Computed values

Formula; Symmetry; Theory; Remark; Magnetic moment per atom [μB per atom]; experiment
TaIrTe4; P21/m; r2SCAN+rVV10; -; 0.00; -
AuAlTe2; I-42d; r2SCAN meta-GGA; -; 0.00; -
NiPtGe; P4/nmm; r2SCAN meta-GGA; -; 0.00; -
Y3C2; P-3m1; r2SCAN+rVV10; -; 0.00; -
In2NiZr5; I4/mcm; r2SCAN+rVV10; the magnetic order is undecided; 0.00; -
CdMg2Y; F-43m; DFT (PBEsol); -; 0.00; -
Co12CeB6; R-3m; r2SCAN meta-GGA; -; 0.47; saturation moment per atom 0.237 μB (SrNi12B6 type, 77 K)
WO3N; I4mm; r2SCAN+D4; -; 0.00; -
CoB; Pnma; r2SCAN meta-GGA; -; 0.00; -
InZn2CuSe4; I-4; r2SCAN meta-GGA; -; 0.00; -
PbRbSb; Imm2; r2SCAN+rVV10; -; 0.00; -
InNbTi2; P4/mmm; r2SCAN+rVV10; the magnetic order is undecided; 0.00; -
Co2YbSi2; I4/mmm; r2SCAN meta-GGA; the magnetic order is undecided; 0.07; saturation moment per atom 0.136 μB (in a saturating field, along c, 0.05 K, Faraday magnetometry)
In2Mg3Li; P-62m; r2SCAN meta-GGA; -; 0.00; -
MoZrC2; P63/mmc; r2SCAN meta-GGA; -; 0.00; -
RhNa2H5; P4/mmm; r2SCAN meta-GGA; -; 0.00; -